K2HoMoO4(PO4) (Ibca) was studied in hybrid DFT (HSE06) (remark: 4f levels left out), where its calculated direct gap E<sub>g</sub>^dir equals 5.49 eV and its calculated E<sub>gap</sub> with SO coupling equals 5.48 eV. Within hybrid DFT (HSE06), Rb2SeS (P31m) is found to have a calculated direct gap E<sub>g</sub>^dir of 2.49 eV and a calculated E<sub>gap</sub> with SO coupling of 2.16 eV. Cu3PO4 (P-3m1) was studied in r2SCANh, where its calculated direct gap E<sub>g</sub>^dir equals 2.09 eV, its density equals 5.18 g/cm³ and its energy above the lowest-energy combination of other phases equals 99 meV/atom. barium silver lead sulfide (BaAg<sub>2</sub>PbS<sub>3</sub>) (#14) was studied in r2SCAN+rVV10, where its calculated direct gap E<sub>g</sub>^dir equals 1.85 eV. Within hybrid DFT (HSE06), rubidium aluminum oxide (Rb<sub>3</sub>AlO<sub>3</sub>) (#12) is found to have a calculated direct gap E<sub>g</sub>^dir of 4.29 eV and a calculated E<sub>gap</sub> with SO coupling of 4.29 eV. lanthanum zirconium oxide (La<sub>2</sub>Zr<sub>2</sub>O<sub>7</sub>) (#227) was studied in DFT (r2SCAN), where its calculated direct gap E<sub>g</sub>^dir equals 4.56 eV. CdZn4S5 (I-4) was studied in hybrid DFT (HSE06), where its calculated direct gap E<sub>g</sub>^dir equals 3.09 eV and its calculated E<sub>gap</sub> with SO coupling equals 3.06 eV. Experimentally, CdZn4S5 (alloy, F-43m) has a band gap of 3.25 eV (film, 190 nm, optical absorption). Within hybrid DFT (HSE06), melilite-type Sr<sub>2</sub>ZnGe<sub>2</sub>O<sub>7</sub> is found to have a calculated direct gap E<sub>g</sub>^dir of 5.05 eV. When Sr2ZnGe2O7 (P-421m) is measured, the band gap is 4.31 eV (powder, 295 K, diffuse reflectance). KGe<sub>2</sub>N<sub>3</sub> (#36) was studied in hybrid DFT (HSE06), where its calculated direct gap E<sub>g</sub>^dir equals 3.25 eV and its calculated E<sub>gap</sub> with SO coupling equals 3.25 eV. Within hybrid DFT (HSE06), La<sub>4</sub>O<sub>4</sub>Se<sub>3</sub> (#38) is found to have a calculated direct gap E<sub>g</sub>^dir of 2.27 eV and a calculated E<sub>gap</sub> with SO coupling of 2.22 eV. In the lab, it shows a band gap of 1.89 eV (diffuse reflectance). Within HSEsol, orthorhombic CaTiO<sub>3</sub> is found to have a calculated direct gap E<sub>g</sub>^dir of 3.96 eV, a density of 4.17 g/cm³ and an energy above the lowest-energy combination of other phases of -31 meV/atom. When it is measured, the smallest direct gap is 3.5 eV (orthorhombic perovskite, Gamma-Gamma, approximate) and the density is 4 g/cm³ (perovskite, approximate). KGe<sub>3</sub>As<sub>3</sub> (#55) was studied in hybrid DFT (HSE06), where its calculated direct gap E<sub>g</sub>^dir equals 1.73 eV and its calculated E<sub>gap</sub> with SO coupling equals 1.68 eV.